When tetragonal dimolybdenum boride is calculated with r²SCAN, the V/N is 12.2 Å^3/atom. As measured, Mo2B (I4/mcm) has a volume of 12.15 Å³/atom (diffraction).
When BaAs2P (space group C2/m) is calculated with r2SCAN+rVV10, the V/N is 26.7 Å^3/atom.
When tetragonal Th$_2$Rh$_2$Pb (space group P4/mbm, #127) is calculated with r²SCAN, the V/N is 23.3 Å^3/atom.
We ran r²SCAN on cubic ruthenium ditelluride and found that its V/N is 22.2 Å^3/atom. When it is measured, the volume is 21.75 Å³/atom (diffraction).
We ran r2SCAN+rVV10 on Ag2HgGeSe3S (space group Cm) and found that its V/N is 24.9 Å^3/atom.
When monoclinic TiMo$_2$C$_2$ (space group C2/c, #15) is calculated with r²SCAN, the V/N is 11.7 Å^3/atom.
When tetragonal ZnAl$_8$ (space group I4/mmm, #139) is calculated with r²SCAN, the V/N is 15.7 Å^3/atom.
When tetragonal Tc$_2$Al (space group I4/mmm, #139) is calculated with r²SCAN, the V/N is 13.9 Å^3/atom.
We ran r2SCANh on orthorhombic BaZn$_2$O$_3$ (space group Cmc2$_1$, #36) and found that its V/N is 14.8 Å^3/atom.
We ran r²SCAN on η-W$_3$Fe$_3$N and found that its V/N is 12.2 Å^3/atom.
When K2Cd3GeAs4 (space group P-3m1) is calculated with r²SCAN, the V/N is 27.0 Å^3/atom.
We ran r2SCAN+rVV10 on Ca4TeS3 (space group R3m) and found that its V/N is 33.5 Å^3/atom.